DFT results

Compound & Space group & Case & Theory & Result & experimental value \\
\hline
wolframite-type GaTaO4 & P2/c & -1% uniaxial strain along [100] & DFT (r2SCAN) & distance from Ga to its farthest first-shell neighbor 2.038 Å; ⟨ε$_⊥$⟩ 0.360 % & - \\
TaV2C2 & R-3m & - & AM05 & E$_{form}$ -0.55 eV per atom & - \\
Ga3Al2N5 & Imm2 & - & hybrid DFT (HSE06) & computed energy band gap 3.90 eV & Al0.4Ga0.6N (alloy, wurtzite, P63mc): band gap = 4.22 eV (film, 295 K, optical transmission) \\
Y$_2$SnMoO$_8$ & I$\bar{4}$ & - & DFT (r2SCAN) & V/N 12.5 Å^3/atom & - \\
SiC & P3m1 & +3% strain along [11$\bar{2}$0], no Poisson relaxation & DFT (PBEsol) & softest optical mode frequency at q = 0 (negative if unstable) 161.2 cm⁻¹ & - \\
ScInAl2N4 & C2/m & +1.6% biaxial strain in the (100) plane, other dimensions held & DFT (PBEsol) & ΔE vs. the undeformed cell 8.482 meV atom⁻¹; ⟨σ$_∥$⟩ (tension positive) 8.407 GPa & - \\
In2Al2PSb3 & P3m1 & - & DFT (r2SCAN) & V/N 29.8 Å^3/atom & - \\
GeSSe & P2$_1$/c & - & BEEF-vdW & V/N 30.4 Å^3/atom & - \\